First-principles data

r²SCAN+rVV10 gives magnesite (MgCO3) in R-3c a hole conductivity effective mass (directional harmonic mean) of 3.228 m0.
DFT-PBEsol predicts that a sheet of Ge3Si3P4As2 (+2% biaxial strain in its plane) (remark: doubtful) has an E_vac − E_CBM of 4.10 eV.
GW (G0W0 from PBEsol) predicts that hexagonal Y2O3 in No. 164 (biaxially strained by +3% in the (11-20) plane, cell otherwise fixed) has a computed smallest valence-to-conduction band gap at the same k-point of 5.685 eV. Experiment gives unstrained Y2O3 (Ia-3) a band gap of 5.6 eV (approximate).
DFT (LDA) predicts that MnFePtNi5 in Immm has a N(E) within ~0.2 eV of E_F of 0.860 states/eV per atom, a spin polarisation of the electronic states near the Fermi level of -26.00 % and a largest atomic spin magnetic moment of 3.039 Bohr magnetons.
DFT (LDA) predicts that MnP-type PtSi (under 12 GPa) has a computed bandgap of 0.00 eV. In the lab, PtSi (B31, Pnma) at ambient pressure shows a band gap of 0 eV (a metal, no gap).
DFT-PBEsol predicts that monoclinic HfZr2SiO8 in No. 10 has a hole conductivity effective mass (directional harmonic mean) of 2.017 m0.
DFT-PBEsol predicts that TaNbCN in P3m1 has a cell length a of 3.008 angstrom, a cell length c of 5.442 angstrom, a density of 11.68 g cm⁻³, a mean nearest-neighbour distance of 2.197 angstrom, a shortest C nearest-neighbour distance of 2.189 angstrom and a maximum distance from C to its first-shell neighbors of 2.190 angstrom.
PBE+D3(BJ) gives AgH4GaO4 in P2/m a shortest O nearest-neighbour distance of 0.972 angstrom and a maximum distance from O to its first-shell neighbors of 0.978 angstrom.
DFT (LDA) predicts that cubic perovskite BaZrO3 (remark: without LO-TO splitting) has a maximum zone-center phonon frequency (no LO-TO splitting) of 524 cm-1. In the lab, it shows a highest zone-centre phonon of 520 cm⁻¹ (cubic perovskite, ceramic, IR spectroscopy).
r²SCAN+D3(BJ) predicts that Sb2S3 in R-3m (-2.4% biaxial strain in the (0001) plane) has an average volume per atom of 23.5 Å³/atom. In the lab, unstrained Sb2S3 (Pnma) shows a volume of 24.41 Å³/atom (diffraction).
PET-MAD-S 1.6 (machine-learned potential) predicts that 3C-SiC in No. 216 (biaxially strained by +1% in the (001) plane, cell otherwise fixed) has a strain energy E_s of 3.086 meV atom⁻¹ and a mean in-plane normal stress in the tension-positive convention of 4.676 GPa.
DFT-r2SCAN gives L10 FePd in No. 123 a magnetic moment per atom of 1.73 μB per atom. Experiment gives FePd (disordered fcc, Fm-3m) a saturation moment per atom of 1.5 μB (298 K, atomically disordered).
SevenNet-l3i5+D3(BJ) (machine-learned potential) gives GdOBr in P4/nmm (-2% biaxial strain in the (001) plane) a lowest q = 0 optical phonon frequency ν_opt (minus sign if imaginary) of 74.86 cm-1.
DFT-r2SCAN predicts that Sr5Fe2Cr3O14 in P-3m1 has a magnetic moment per atom of 0.17 μB per atom.
revPBE gives rhombohedral MnCo3 in No. 166 a computed bandgap of 0.00 eV.
DFT (LDA) gives trigonal BeZn3Te4 in No. 156 (under +5.4% shear between [1-100] and [0001]) a strain energy E_s of 5.463 meV atom⁻¹ and a shearing stress of 1.271 GPa.
DFT-PBEsol predicts that orthorhombic SrPbHfTiO6 in No. 25 (-2.4% strain applied along the [100] axis) has a hole conductivity effective mass (directional harmonic mean) of 0.519 m0, a strain energy E_s of 5.498 meV atom⁻¹ and a uniaxial stress σ (positive in tension) of -5.446 GPa.
DFT-r2SCAN predicts that trigonal Mg4CdZnO6 in No. 164 (+2% strain applied along the [11-20] axis) has a computed bandgap of 2.74 eV.
DFT (LDA) predicts that trigonal LaNdO3 in No. 156 has an average volume per atom of 14.9 Å³/atom.
PET-OMat-S+D3(BJ) (machine-learned potential) gives wurtzite BP an average volume per atom of 11.4 Å³/atom. In the lab, BP (F-43m) shows a volume of 11.68 Å³/atom (diffraction).
RPBE predicts that monoclinic HfTi3Si2Ge2 in No. 6 has a N(E) within ~0.2 eV of E_F of 0.310 states/eV per atom.
DFT-PBE gives a sheet of MoTe2 (+6% biaxial strain in its plane) a N(E) within ~0.2 eV of E_F of 0.417 states/eV per atom, a strain energy E_s of 80.76 meV atom⁻¹ and an average in-plane stress (tensile positive) of 4.920 N/m.
MACE-MPA-0 (machine-learned potential) gives rhombohedral Hg2PCl in No. 160 an average volume per atom of 29.3 Å³/atom.
PW91 gives tetragonal Y2ScInN4 in No. 119 (+3% biaxial strain parallel to (001)) a computed smallest valence-to-conduction band gap at the same k-point of 0.821 eV.
PET-OMAD-S+D3(BJ) (machine-learned potential) predicts that tetragonal InGaAl2Sb4 in No. 115 (-1% strain applied along the [110] axis) has an average volume per atom of 29.1 Å³/atom.
DFT-r2SCAN predicts that monoclinic Rb2Au2I5Cl in No. 8 has a hole conductivity effective mass (directional harmonic mean) of 0.338 m0.
Stillinger-Weber (force field) gives Cd4SSeTe2 in P-42m a C44 of 30.50 GPa, a ν_VRH of 0.276, a v_L (polycrystal) of 3.812 km s⁻¹, a transverse wave speed c_T in a polycrystalline solid of 2.120 km s⁻¹ and a Debye temperature from elastic wave velocities of 226.4 K.
PET-OMAD-S (machine-learned potential) gives Sn3PbSe4 in Pm-3m an average volume per atom of 26.8 Å³/atom.
PET-MAD-S 1.6 (machine-learned potential) predicts that cubic ZrIn3 in No. 221 has a formation enthalpy of -0.31 eV atom⁻¹.
DFT-PBE gives monoclinic YAl2InN4 in No. 10 (remark: doubtful: it includes the strain energy of another functional's geometry) a formation enthalpy of -0.76 eV atom⁻¹.
DFT-PBEsol predicts that tausonite (SrTiO3) (ε = -4.5% along [111], all other strain components zero) has a strain energy E_s of 27.58 meV atom⁻¹ and a uniaxial stress σ (positive in tension) of -17.09 GPa.
DFT-PBEsol predicts that α-GeTe in No. 160 has a C33 of 72.14 GPa, a C44 of 52.70 GPa, a ν_VRH of 0.211, a v_L (polycrystal) of 4.063 km s⁻¹, a transverse wave speed c_T in a polycrystalline solid of 2.460 km s⁻¹ and a Debye temperature from elastic wave velocities of 270.8 K. In experiments on it, the Poisson's ratio is 0.27 (resonant ultrasound spectroscopy at room temperature), the longitudinal speed of sound is 2.98 km/s (polycrystal, 300 K, resonant ultrasound), the transverse speed of sound is 1.959 km/s (rhombohedral, ceramic, 300 K, ultrasonic flaw detector) and the Debye temperature is 166 K (calorimetric, from liquid-helium-range heat capacity).